First-principles data

Formula	Space group	System	Method	Result	expt.
rhombohedral LiWO2	No. 166	-	WC	DOS near EF (about ±0.2 eV) 0.209 states/eV per atom; average Fermi velocity 7.286 10⁵ m/s	-
tetragonal NiCu5	No. 123	[100] axis strained by +1%, remaining dimensions unchanged	GGA-PBEsol	DOS near EF (about ±0.2 eV) 0.469 states/eV per atom; E(ε) − E(0) 0.808 meV per atom; uniaxial stress σ (positive in tension) 2.628 GPa	-
Ge3Si2C3	P3m1	-	rev-vdW-DF2	DOS near EF (about ±0.2 eV) 0.200 states/eV per atom	-
rhombohedral elemental bismuth	-	under biaxial strain of -1% in the (0001) plane	r2SCAN meta-GGA	DOS near EF (about ±0.2 eV) 0.083 states/eV per atom; E(ε) − E(0) 1.518 meV per atom; half-trace of the in-plane stress tensor (compression negative) -0.655 GPa	-
hexagonal SnMoSe4	No. 187	using the SnMoS4 cell parameters	DFT-LDA	DOS near EF (about ±0.2 eV) 0.358 states/eV per atom	-
tetragonal SrRuO3 (monostrontium ruthenate)	No. 140	uniaxial strain ε = +2.4% along [110]	DFT-LDA	DOS near EF (about ±0.2 eV) 0.829 states/eV per atom; spin polarisation near the Fermi level -15.77 %; maximum site-projected spin moment 0.353 μ_B; E(ε) − E(0) 2.723 meV per atom; uniaxial stress σ (positive in tension) 3.601 GPa	SrRuO3 (Pnma): ordered moment = 1.4 μB (for Ru, at a low temperature, by neutron diffraction, on a powder)
rhombohedral ZrWN2	No. 166	under 10 GPa	GGA-PBEsol	DOS near EF (about ±0.2 eV) 0.434 states/eV per atom; average Fermi velocity 6.566 10⁵ m/s	-
Nb	Im-3m	-	GGA-PBEsol	DOS near EF (about ±0.2 eV) 1.488 states/eV per atom; average Fermi velocity 5.719 10⁵ m/s; orientationally averaged unscreened plasma frequency 9.407 eV; ⟨ρλ⟩ (orientational average) 3.848 10⁻¹⁶ Ω m²	plasma energy = 7.21 eV (from infrared Drude fit, optical), product of resistivity and mean free path = 3.72 10⁻¹⁶ Ω m² (the material constant of Mayadas et al.)